At the r2SCAN0 level, the point defect Au_Zn (site 2 of 2) in Zn3WN4 in #31 (sublattice concentration 1/12) shows a calculated widest gap near the Fermi level of 2.316 eV, a calculated gap between filled and empty levels of 1.817 eV, a net spin moment of the cell of 1 μB and a largest spin moment on one atom of 0.322 μB. When undoped Zn3WN4 (Pmn21) is measured, the band gap is 4.0 eV (powder, diffuse reflectance).

According to DFT (PBEsol), Sc2In3(100) in #83 (3.5 Å slab) has a surface energy of 1.19 J/m².

At the HSE06 hybrid DFT level, PtCu4(101) in #139 (10.8 Å slab) shows a work function of 4.61 eV.

At the HSE06 hybrid DFT level, AlN in Fm-3m shows a lattice constant a of 4.030 Å. Experimentally, it has a = 4.05 Å (rock-salt).

According to r2SCAN+SOC, the point defect Au_Pt (9-fold site) in LaPt3B in #99 (Au doping level: 8.33%) has a density of states within about 0.4 eV of the Fermi level of 0.312 states/eV per atom.

According to PBEsol+DMFT, the point defect Ta_W in WCo5 in #189 (sublattice concentration 1/6) has a largest lasting moment of a d shell in the paramagnet of 0.362 μB and a largest instantaneous moment of a d shell of 1.502 μB.

At the PET-OMat-S (machine-learned potential) level, Co3Si in #59 shows a volume of 10.7 Å³ per atom.

At the r2SCAN+rVV10 level, HfV3In2C2(11-20) in #156 (6.1 Å slab) shows a work function of 3.80 eV.

At the DFT (PBEsol) level, B2 NpAs(110) (14.6 Å slab) shows a mean distance to the nearest neighbour of 2.941 Å, a distance between the film's outermost nuclei of 12.48 Å and a shortest distance between two atoms of 2.872 Å.

According to r2SCAN+rVV10, the (110) surface of FePt5Zn4 in P4/mmm (7.9 Å film) has a surface energy of 2.22 J/m².

According to HSE06 hybrid DFT, the point defect Ni_Cu (14-fold site) in WRuCu2Al6 in #5 (sublattice concentration 1/6) has a substitution energy of -0.93 eV.

At the r2SCAN meta-GGA level, the point defect Ru_Rh in ScRh2NiB in #123 (sublattice concentration 1/12) shows a substitution energy of 0.81 eV.